Calculated properties

| Compound | Space group | System | Functional | Remark | net spin moment [μ_B/atom] | measured |
|---|---|---|---|---|---|---|
| C₂NiO₆Pb | R3̄m, No. 166 | - | DFT-HSE06 | - | 0.20 | - |
| Cu₂MnZn | P4/mmm, No. 123 | biaxially strained by -1% in the (001) plane | BEEF-vdW | - | 0.00 | - |
| Ba₂CoO₂S₂Zn | P3m1, No. 156 | - | v2-sregTM | - | 0.37 | - |
| BaCu₂EuF₂Se₂ | P4mm, No. 99 | - | DFT-PBEsol | - | 0.87 | - |
| Al₄Co₅Cu | P4/mmm, No. 123 | at 5 GPa | vdW-DF2 | - | 0.00 | - |
| IrO₆Sr₂Zr | C2/m, No. 12 | - | DFT-PBEsol | - | 0.06 | - |
| Ni₇W | Fm3̄m, No. 225 | +2.4% uniaxial strain parallel to [111] | DFT (LDA) | doubtful | 0.00 | - |
| Ti4CrN4 | I4/m | +3.6% biaxial strain in the (001) plane, other dimensions held | HISS | - | 0.29 | - |
| TiMnCo4 | F-43m | - | LDA (VWN) | - | 1.22 | - |
| Ag₂Br₆Mo | R3̄, No. 148 | +1% uniaxial strain parallel to [112̄0] | rev-vdW-DF2 | - | 0.22 | - |
| As₂CdCoMgO₈ | P1, No. 1 | biaxially strained by +0.8% in the (001) plane | AM05 | - | 0.23 | - |
| AlCo₂Ta | P4/mmm, No. 123 | constrained to the Ti₂TaAl lattice | DFT (LDA) | - | 0.38 | unstrained AlCo2Ta (Fm-3m): saturation moment per atom = 0.375 μB |
| NiPt | P2/m, No. 10 | +3% uniaxial strain parallel to [001] | DFT-r2SCAN | - | 0.57 | unstrained Ni0.5Pt0.5 (alloy, Fm-3m): saturation moment per atom = 0.22 μB (average moment per atom) |
| CoFe₇ | Fm3̄m, No. 225 | - | DFT-r2SCAN | - | 2.68 | - |
| Cs2NpCl6 | Fm-3m | - | DFT-r2SCAN | - | 0.33 | - |
| AgCuFe₂Pt₆ | Cm, No. 8 | - | v2-sregTM | - | 0.79 | - |
| CoFeGeRu | R3m, No. 160 | - | HISS | - | 1.25 | CoFeGeRu (F-43m): saturation moment per atom = 1.25 μB (5 K, isothermal magnetisation) |
| Cu₂FePd | I4̄m2, No. 119 | - | DFT-r2SCAN | - | 0.92 | - |
| Fe₃Sn₃V₂ | Pmmm, No. 47 | constrained to the Mn₂Fe₃Sn₃ lattice | DFT-PBEsol | - | 0.74 | - |
| Cu₄IrNi₃ | Cmm2, No. 35 | - | BEEF-vdW | - | 0.18 | - |
| Fe2Co3Pt | P-3m1 | -1.2% uniaxial strain along [0001] | DFT-PBEsol | - | 1.75 | - |
| plutonium monosulfide | Pm3̄m, No. 221 | - | DFT-r2SCAN | - | 2.99 | - |
| As₂CsFe₂ | I4/mmm, No. 139 | - | r2SCAN+SOC | - | 0.47 | - |
| Cu₃MnZn₄ | P4/mmm, No. 123 | - | MS1 | - | 0.35 | - |